Simulation summary

hexagonal ScAgGa (No. 189) was studied in BEEF-vdW, where its V/N equals 19.0 Å3/atom. Within DFT-HSE06, cubic Ca₈Co (No. 225) (uniaxial strain ∥ [110]: -0.75%) is found to have a V/N of 38.8 Å3/atom. Within r2SCAN+D3(BJ), β-acetonitrile (MeCN) (No. 36) is found to have a V/N of 9.5 Å3/atom. Experimentally, it has a volume of 10.74 Å³/atom (206 K, diffraction). Within PET-OMat-S (machine-learned potential), rhombohedral LaGe₂BiO₆ (No. 166) is found to have a V/N of 18.9 Å3/atom. Within PET-OMat-S (machine-learned potential), orthorhombic BaCaPb (No. 62) (P = 2 GPa) is found to have a V/N of 36.9 Å3/atom. CdI2-type palladium ditelluride (-1.5% equibiaxial strain in (101̄0)) was studied in DFT-HSE06, where its V/N equals 24.0 Å3/atom. Measurements on unstrained PdTe2 (P-3m1) find a volume of 23.90 Å³/atom (113 K, diffraction). K2GeClBr5 (I4mm) was studied in DFT-PBEsol, where its V/N equals 29.6 Å3/atom. Within WC, InGa3Sb2As2 (R3m) (at 8 GPa) is found to have a V/N of 24.7 Å3/atom. monoclinic arsenic monoselenide (AsSe) (No. 15) (P = 3 GPa) was studied in r2SCAN+D3(BJ), where its V/N equals 23.8 Å3/atom. Experimentally, AsSe (P21/c) at ambient pressure has a volume of 26.63 Å³/atom (diffraction). monoclinic FeNi₄Cu₂ (No. 12) was studied in EAM (force field), where its V/N equals 11.3 Å3/atom. Ta4Ru2NiAl9 (P4mm) (-4.5% biaxial strain in the (001) plane) was studied in SevenNet-l3i5 (machine-learned potential), where its V/N equals 14.9 Å3/atom. Within DFT-r2SCAN, HfMn3Mg8 (P3m1) is found to have a V/N of 21.0 Å3/atom. wurtzite-derived β-copper gallium oxide (uniaxial strain ∥ [001]: -1.6%) was studied in PET-OMat-S (machine-learned potential), where its V/N equals 12.3 Å3/atom. In experiments on unstrained CuGaO2 (Pna21), the volume is 11.90 Å³/atom (293 K, diffraction). Within DFT-PBEsol, orthorhombic Zr₂TiV₆Mn₃ (No. 71) (uniaxial strain ∥ [001]: +1%) is found to have a V/N of 13.8 Å3/atom. Within DFT-PBEsol, monoclinic Ag₂ZnSiSe₂Te₂ (No. 5) is found to have a V/N of 26.1 Å3/atom. tetragonal MnTiCu (No. 129) was studied in DFT-PBEsol, where its V/N equals 12.8 Å3/atom. Within DFT-PBEsol, tetragonal Pt₄In₃Sn (No. 139) is found to have a V/N of 17.7 Å3/atom. Within vdW-DF, rhombohedral Ga₅As₂Sb₃ (No. 160) (-0.75% equibiaxial strain in (0001)) is found to have a V/N of 29.3 Å3/atom. monoclinic TiMnO₄ (No. 14) was studied in DFT-PBEsol, where its V/N equals 9.7 Å3/atom. V5Mo2 (I4/mmm) was studied in DFT-PBEsol, where its V/N equals 13.6 Å3/atom. Within DFT-r2SCAN, rhombohedral Nb₂Fe₃Ni (No. 166) (spin-parallel state) (remark: doubtful) is found to have a V/N of 13.2 Å3/atom. Within MACE-MPA-0 (machine-learned potential), orthorhombic V₂Ni₃Pd₃ (No. 69) is found to have a V/N of 13.3 Å3/atom. orthorhombic YIrGe₂ (No. 63) (P = 9 GPa) was studied in DFT-r2SCAN, where its V/N equals 18.1 Å3/atom. Within rVV10, C8H8Br4 (P21/c) (+2.25% biaxial strain in the (001) plane) is found to have a V/N of 13.3 Å3/atom. As measured, unstrained C8H8Br4 (P21/c) has a volume of 13.40 Å³/atom (173 K, diffraction). Within MACE-MPA-0 (machine-learned potential), orthorhombic Hf₂ZrNi₄Si₄ (No. 71) (uniaxial strain ∥ [001]: -1%) is found to have a V/N of 14.1 Å3/atom. Within OFR2, hexagonal LiZnGe (No. 194) is found to have a V/N of 15.6 Å3/atom. As measured, LiZnGe (P-6m2) has a volume of 16.49 Å³/atom (diffraction). rhombohedral Ge₄Si₃C (No. 160) (+3% equibiaxial strain in (112̄0)) was studied in PET-OMat-S (machine-learned potential), where its V/N equals 20.4 Å3/atom. Within MACE-MPA-0 (machine-learned potential), Sr2Ge3Se8 (C2/m) (remark: doubtful: it relaxed to a cell whose proportions differ from the given one's by over 8%) is found to have a V/N of 27.4 Å3/atom. tetragonal LaMnNP (No. 129) (AFM, alternating (001) planes) was studied in DFT-HSE06, where its V/N equals 14.9 Å3/atom. chalcopyrite AgAlS2 (I-42d) was studied in PET-OMAD-S (machine-learned potential), where its V/N equals 20.7 Å3/atom. When it is measured, the volume is 20.80 Å³/atom (diffraction). Within DFT-PBEsol, tetragonal CrAu₂Ni (No. 119) is found to have a V/N of 14.4 Å3/atom. Within PET-OMat-S (machine-learned potential), L10 PtFe (P4/mmm) (remark: not the ground state) is found to have a V/N of 14.0 Å3/atom. Experiment gives it a volume of 13.80 Å³/atom (diffraction).